DFT results

hybrid DFT (HSE06) run on C15 Laves phase BaPt₂ finished: calculated energy band gap = 0.00 eV
DFT-LDA run on tetragonal ZrNbCN (P4/mmm) finished: frequency of the lowest Γ-point optical mode (negative values denote imaginary frequencies) = 204.4 cm-1
hybrid DFT (HSE06) run on Ca2AgAu5Ga4 (Immm) finished: enthalpy of formation = -0.45 eV per atom
DFT (PBEsol) run on rhombohedral Sn₇STe₆ (R-3m) (remark: without LO-TO splitting) finished: maximum zone-center phonon frequency (no LO-TO splitting) = 184 cm-1
HISS run on tetragonal BeHg₃S₄ (I-42m), +0.5% biaxial strain in the (001) plane finished: calculated minimum direct energy gap = 1.861 eV, strain energy Es = 0.266 meV/atom, mean in-plane stress (negative in compression) = 0.388 GPa
MACE-MPA-0 (machine-learned potential) run on Ca4Cu (Pm-3m) finished: Voigt–Reuss–Hill shear modulus = 11.57 GPa, polycrystalline Young's modulus (Hill) = 29.43 GPa, C11 = 40.98 GPa, C12 = 11.70 GPa, C44 = 9.88 GPa, Hill-averaged Poisson ratio = 0.272
PET-OMat-S (machine-learned potential) run on tetragonal ScAlSi (I4/mmm) finished: Voigt–Reuss–Hill shear modulus = 49.94 GPa, polycrystalline Young's modulus (Hill) = 127.2 GPa, C11 = 153.2 GPa, C12 = 79.88 GPa, C13 = 39.93 GPa, C33 = 216.6 GPa
RPA@r2SCAN run on orthorhombic VCrB (Ima2) (remark: doubtful: the cell and its end members may not have kept one structure) finished: energy relative to the composition-weighted average of Cr₂B and V₂B in their I4/mcm forms = -15.20 meV/atom
hybrid DFT (HSE06) run on tetragonal Rh₂ZnSi (P4/mmm) finished: average volume per atom = 13.0 Å3/atom
PBEsol+DMFT run on hexagonal Sc₂NbB₆ (P6/mmm) finished: long-time d-shell moment in the paramagnet (maximum over sites) = 0.089 μB, largest instantaneous d-electron local moment = 1.672 μB, mass enhancement factor = 1.021
MACE-MPA-0+D3(BJ) (machine-learned potential) run on La8Se11S (Pm) finished: enthalpy of formation = -2.14 eV per atom
DFT (PBEsol) run on hexagonal CoPt₅ (P-62m) finished: magnetic moment per atom = 0.67 μB/atom
r2SCAN0 run on Mg2Si (Fm-3m), -2% biaxial strain in the (111) plane finished: average volume per atom = 20.3 Å3/atom [experimental value: unstrained Mg2Si (Fm-3m): volume = 21.34 Å³/atom (diffraction)]
HISS+SOC run on orthorhombic BaAgZn₂Ga (Imm2), at 2 GPa finished: average volume per atom = 22.3 Å3/atom
r2SCAN+D3(BJ)-ATM run on CaMgHf2O6 (Imm2) finished: ε∞ (isotropic average) = 4.038, n_avg (long-wavelength limit, mean over directions) = 2.010
MVS run on rhombohedral Mg₂HgZn₂Te₅ (R3m) finished: direction-averaged hole mass mh (harmonic mean) = 0.399 m_e
rVV10 run on 4Hb-TaS₂, -1% biaxial strain in the (0001) plane (remark: without LO-TO splitting) finished: maximum zone-center phonon frequency (no LO-TO splitting) = 380 cm-1 [experimental value: unstrained TaS2 (2H, P63/mmc): highest zone-centre phonon = 400 cm⁻¹ (Raman spectroscopy)]
DFT-LDA run on tetragonal Rb₂MgH₄ (I4/mmm) finished: calculated energy band gap = 3.06 eV
WC run on TiGe3 (I4/mmm), on the lattice of TiGa3 finished: calculated energy band gap = 0.00 eV
r2SCAN+D3(BJ) run on monoclinic Hf₂ZrS₂Te₃Se (Cm) finished: average distance from Se to its 3 nearest neighbors = 2.686 Å, average distance from Te to its 3 nearest neighbors = 2.894 Å
hybrid DFT (HSE06) run on orthorhombic Ta₂PtPd (Cmmm) finished: average volume per atom = 16.0 Å3/atom
DFT (PBEsol) run on trigonal InPt₂Te₃ (P-3m1) finished: (ρλ)_ab = 11.80 10⁻¹⁶ Ω m², c-axis resistivity scaling figure of merit (ρ0λ) = 15.12 10⁻¹⁶ Ω m², Hill-averaged Poisson ratio = 0.319, speed of sound (longitudinal, polycrystalline) = 3.295 km s⁻¹, isotropic aggregate VS = 1.700 km s⁻¹, θD^el = 197.7 K
BLYP run on tetragonal In₄SbPBi₂ (I-4), +3% biaxial strain in the (001) plane finished: average volume per atom = 39.4 Å3/atom
DFT (r2SCAN) run on BaGeF (R-3m) finished: average DOS within approximately ±0.2 eV of the Fermi level = 0.085 states/eV per atom